First-principles data

Q: What does rev-vdW-DF2 give for La₂TeI₂ in R3̄m?
A: The magnetization M is 0.00 μ_B/atom.

Q: What does DFT-PBE give for TiMoOBr7 in Fmm2?
A: The magnetization M is 0.10 μ_B/atom.

Q: What does DFT-PBE give for Na3MnCrS5 in C2/m?
A: The maximum on-site magnetic moment is 2.83 μB and the energetic preference for ferromagnetism over the lowest-lying alternative ordering is -3 meV per magnetic atom.

Task: estimate the r2SCAN+D4 result for PCl₉ in C2.
Answer: formation energy per atom -0.55 eV/atom

Q: What does r2SCAN+rVV10 give for magnesium aluminum sulfide (MgAl₂S₄) in R3̄m?
A: The atomic volume is 20.5 Å³ per atom.
When MgAl2S4 (Pnma) is measured, the volume is 19.10 Å³/atom (diffraction).

Task: estimate the DFT (r2SCAN) result for lithium rhenium iridium boride (Li₂ReIrB₂) in Fdd2.
Answer: maximum on-site magnetic moment 0.16 μB, magnetization 0.05 T, magnitude of the spin polarization at the Fermi level 0.0 % and energetic preference for ferromagnetism over the lowest-lying alternative ordering 3 meV per magnetic atom

Task: estimate the DD-RSH-CAM with spin-orbit coupling result for Ba₃BiO₃Br₃ in R3m.
Answer: calculated energy gap 6.56 eV

Q: What does r2SCAN+rVV10 give for CaPdIn intermetallic in Pnma?
A: The magnetization M is 0.00 μ_B/atom.

Q: What does TASK give for zinc scandium oxide (ZnSc₂O₄) in Fd3̄m?
A: The calculated energy gap is 4.44 eV.

Task: estimate the r2SCAN, an upper bound result for strontium iron oxide (SrFe₂O₄) in Cm.
Answer: E_nonpolar − E_polar 2.1 meV atom⁻¹ and polarization switching barrier 2.1 meV atom⁻¹

Task: estimate the hybrid DFT (HSE06) result for barium lanthanum tantalum oxide (Ba₂LaTaO₆) in Cmc2₁.
Answer: calculated energy gap 4.64 eV

Task: estimate the r2SCAN+U result for cobalt iron scandium oxide (CoFe₃Sc₂O₉) in Cm.
Answer: calculated energy gap 1.30 eV